rev-vdW-DF2 run on Ti2WP2 [P4/mbm, #127], constrained to the Ti2WB2 lattice finished: density of electronic states g(E) within roughly 0.2 eV on either side of the Fermi level = 0.526 states/eV per atom
MS-B86bl run on Co2NiGa [P4/mmm, #123], constrained to the Pt2NiGa lattice finished: density of electronic states g(E) within roughly 0.2 eV on either side of the Fermi level = 0.674 states/eV per atom, mean carrier speed at the Fermi energy = 2.600 10⁵ m/s, spin polarization near EF = -48.01 %, largest on-site spin moment = 1.695 μB
r2SCAN run on YPd2Al [P6_3/mmc, #194], +2% equibiaxial strain in (0001), other strain components zero finished: density of electronic states g(E) within roughly 0.2 eV on either side of the Fermi level = 0.552 states/eV per atom, elastic strain energy = 11.93 meV/atom, avg. in-plane stress (+ = tension) = 4.918 GPa
r2SCAN run on YScAu2Sn2 [P3m1, #156] (remark: doubtful: the average over energy may be far from the value at the Fermi level itself, and can even change the other way) finished: density of electronic states g(E) within roughly 0.2 eV on either side of the Fermi level = 0.212 states/eV per atom
r2SCAN+SOC run on ZrTaNb6 [Amm2], +2.4% shear strain between [001] and [010] finished: density of electronic states g(E) within roughly 0.2 eV on either side of the Fermi level = 1.432 states/eV per atom
PBEsol run on RePd2Co [I4/mmm, #139] finished: density of electronic states g(E) within roughly 0.2 eV on either side of the Fermi level = 0.972 states/eV per atom, mean carrier speed at the Fermi energy = 3.341 10⁵ m/s, Hill shear modulus = 125.5 GPa, modulus of elasticity (Hill average) = 327.9 GPa, C11 = 374.3 GPa, C12 = 260.0 GPa
BEEF-vdW run on Al2Ga2SSe5 [P-3m1, #164] finished: density of electronic states g(E) within roughly 0.2 eV on either side of the Fermi level = 0.126 states/eV per atom
WC run on Al3SbAs2 [P-3m1] finished: density of electronic states g(E) within roughly 0.2 eV on either side of the Fermi level = 0.335 states/eV per atom
GFN1-xTB (tight binding) run on zirconium triselenide (ZrSe3) [Cmcm, #63], P = 3 GPa finished: density of electronic states g(E) within roughly 0.2 eV on either side of the Fermi level = 0.471 states/eV per atom
r2SCAN run on CuAl2-type iron digermanide finished: density of electronic states g(E) within roughly 0.2 eV on either side of the Fermi level = 0.392 states/eV per atom, spin polarization near EF = -9.76 %, largest on-site spin moment = 2.006 μB [observed: ordered moment 1.2 μB (for Fe)]
PBEsol run on Ta2Ir5Co [Amm2, #38], +1% (001) biaxial strain finished: density of electronic states g(E) within roughly 0.2 eV on either side of the Fermi level = 0.470 states/eV per atom, elastic strain energy = 5.856 meV/atom, avg. in-plane stress (+ = tension) = 6.591 GPa
N12 run on Ba2Pb2Sb2O [I4/mmm, #139] finished: density of electronic states g(E) within roughly 0.2 eV on either side of the Fermi level = 0.187 states/eV per atom